Computed values

Calculations on AgAsO₃ (C2/m) with HISS+SOC yield an atomic volume of 12.0 A^3/atom. Measurements on AgAsO3 (Pca21) find a volume of 13.57 Å³/atom (diffraction).
Calculations on WTaRh₆ (P6̄m2) with MACE-MPA-0 (machine-learned potential) yield an atomic volume of 14.6 A^3/atom.